Calculated properties

Calculations on In$_{3}$AlNAs$_{3}$ in Cm with PBEsol yield an a-axis lattice constant of 13.35 angstrom, a b-axis length of 4.039 angstrom, a cell parameter along the c axis of 6.937 angstrom, a crystallographic density D$_{x}$ of 5.499 g cm⁻³, an average nearest-neighbor distance of 2.302 angstrom and a β (conventional cell) of 99.91 deg. With MACE-MPA-0 (machine-learned potential), we obtain for ZrCo$_{2}$P$_{2}$ in P$\bar{3}$m1 (pressurized to 1.5 GPa) a volume per atom of 14 A^3/atom. Calculations on Ta$_{4}$Au in I4/m ((110) in-plane biaxial strain of +2%) with PBEsol yield a volume per atom of 18 A^3/atom. With PBEsol, we obtain for YNi$_{2}$B$_{2}$C in I4/mmm a product of resistivity and electron mean free path along the c direction of 11.81 10⁻¹⁶ Ω m². Calculations on TiAuB in Cmcm with PBEsol yield a volume per atom of 12 A^3/atom. Calculations on ScZrN$_{2}$ in P4/mmm (ε_[110] = -1.5%, uniaxial) with HSE06 (remark: without LO-TO splitting) yield a highest optical phonon frequency at Γ of 559 1/cm. With HSE06+D3(BJ), we obtain for ZnTe in R$\bar{3}$m a calculated band gap E$_{g}$ of 1.7 eV. Measurements on ZnTe (F-43m) find a band gap of 2.26 eV (298 K). Calculations on ordered Zr$_{1.5}$Ti$_{1.5}$C$_{2}$ in C2 (using the Zr$_{3}$Mo$_{3}$C$_{4}$ cell parameters) with r2SCAN yield an electron-phonon resistivity at 300 K of 84 μΩ·cm. Calculations on ordered PbSi$_{0.25}$Ge$_{0.75}$ in P3m1 (under biaxial strain of -2.25% in the (10$\bar{1}$0) plane, other dimensions fixed) with HSE06 yield a density of electronic states g(E) within roughly 0.2 eV on either side of the Fermi level of 0.047 states/eV per atom, an elastic strain energy of 11.29 meV atom⁻¹ and a ⟨σ$_{∥}$⟩ (tension positive) of -2.736 GPa. Calculations on PO$_{2}$ in C2 with r²SCAN+D3(BJ) yield a calculated band gap E$_{g}$ of 3.2 eV. Calculations on NaAuF2 in P63/mmc with r²SCAN+rVV10 yield a CBM effective mass of 0.65 m_e. Calculations on LiNbRhTl in F$\bar{4}$3m with PET-OMat-S (machine-learned potential) yield a longitudinal sound velocity v$_{l}$ (polycrystalline) of 4.393 km s⁻¹, a v$_{t}$ (polycrystal) of 2.243 km s⁻¹ and a Debye characteristic temperature from elastic data of 294.3 K. With SevenNet-l3i5 (machine-learned potential), we obtain for GaIn3As4 in P-3m1 (remark: without LO-TO splitting) a highest optical phonon frequency at Γ of 119 1/cm. With PBEsol, we obtain for V$_{2}$MoRu in Fm$\bar{3}$m a density of electronic states g(E) within roughly 0.2 eV on either side of the Fermi level of 0.490 states/eV per atom, a ħω_p (directional average) of 4.274 eV and a ρ × λ (directional average) of 12.94 10⁻¹⁶ Ω m². Calculations on Sn$_{2}$ZrF$_{8}$ in C2/m with LDA yield a heat of formation of -3.1 eV/atom. With PBEsol, we obtain for ordered CuSn$_{0.5}$Ge$_{0.5}$P$_{2}$ in I$\bar{4}$ a volume per atom of 20 A^3/atom. Calculations on In$_{4}$Te$_{3}$ in R$\bar{3}$m with r²SCAN+SOC yield a calculated band gap E$_{g}$ of 0.0 eV. When In4Te3 (Pnnm) is measured, the band gap is 0.46 eV. With PBEsol, we obtain for alpha-SnS in Pnma (pressurized to 2 GPa) a lowest zone-center optical phonon frequency (negative if imaginary) of 37.91 1/cm, a mean phonon thermal conductivity κ$_{ph}$ at a temperature of 300 K of 2.495 W/(m·K) and an average lattice thermal conductivity of the isotopically pure crystal at 300 K of 2.539 W/(m·K). When SnS (Pnma) at ambient pressure is measured, the thermal conductivity is 1.23 W/(m K) (polycrystal, 295 K, less the electrons' part, laser flash). Calculations on MnFeCoSn in Pmmm (using the MnCoRuSn cell parameters) with r2SCAN yield a density of electronic states g(E) within roughly 0.2 eV on either side of the Fermi level of 0.762 states/eV per atom, an average v$_{F}$ of 2.973 10⁵ m/s, a spin polarisation near the Fermi level of -49.10 % and a largest single-site spin moment (m$_{max}$) of 3.661 Bohr magnetons. Calculations on ScLaAl$_{2}$Si$_{2}$ in P$\bar{3}$m1 with TM yield a heat of formation of -0.6 eV/atom. Calculations on bcc Pb with RPA@r²SCAN (remark: doubtful: it includes the strain energy of another functional's geometry) yield an energy relative to fcc of 58.12 meV atom⁻¹. Calculations on CaTlO$_{6}$Cl in P312 with RS-DDH+SOC yield a calculated band gap E$_{g}$ of 3.2 eV. With HSE06, we obtain for Ir$_{2}$Ag$_{3}$ in R$\bar{3}$m a K$_{0}$ of 185 GPa. With r²SCAN+rVV10, we obtain for Ge$_{3}$S$_{3}$Se$_{2}$Te in P3m1 a density of electronic states g(E) within roughly 0.2 eV on either side of the Fermi level of 0.337 states/eV per atom.